Calculated properties

NaDyF4 (space group Pnma, orthorhombic) / r²SCAN (remark: 4f levels left out) / calculated energy band gap: 8.40 eV
InBP2 (space group I-42d, tetragonal) / HSE / calculated energy band gap: 1.44 eV
ordered W0.25Mo0.75Se0.5S1.5 (space group P3m1, trigonal) / HSE06+D3 / calculated energy band gap: 1.18 eV
Pd3SnO8 (space group P2/m, monoclinic) / HSE / calculated energy band gap: 2.72 eV
ordered Rb0.5K0.5Si3As3 (space group Cm, monoclinic) / DD-r²SCANH with spin-orbit coupling / calculated energy band gap: 1.87 eV
In3AsP2 (space group Imm2, orthorhombic) / r²SCANh / calculated energy band gap: 1.16 eV
HgO (space group P41, tetragonal) / HSE / calculated energy band gap: 2.67 eV; vs experimental value: HgO (Pnma): band gap 2.19 eV (photoconductivity)
Ta3WN4 (space group P-6m2, hexagonal) / r²SCAN / calculated energy band gap: 0.00 eV
SrCdSn2O6 (space group R-3, rhombohedral) / HSE / calculated energy band gap: 3.53 eV
Tl2CuMgScTe4 (space group R3m) / r²SCAN / calculated energy band gap: 0.48 eV
alpha-TiNI (space group Pmmn, orthorhombic) / HSE / calculated energy band gap: 0.44 eV
BaSrHgSn (space group F-43m) / HSE / calculated energy band gap: 0.39 eV
ordered In0.5Ga0.5N (space group I-42d, tetragonal) / HSE / calculated energy band gap: 1.50 eV; vs experimental value: In0.5Ga0.5N (alloy, wurtzite, P63mc): band gap 1.75 eV (film, 295 K, optical absorption)
CdSn2O5 (space group C2/c, monoclinic) / G0W0 with spin-orbit coupling / calculated energy band gap: 2.73 eV
BiInSe2 (space group R-3m, rhombohedral) / r²SCAN+rVV10 (remark: without spin-orbit coupling) / calculated energy band gap: 0.00 eV
Pt2HfAl (space group P63/mmc) / r²SCAN / calculated energy band gap: 0.00 eV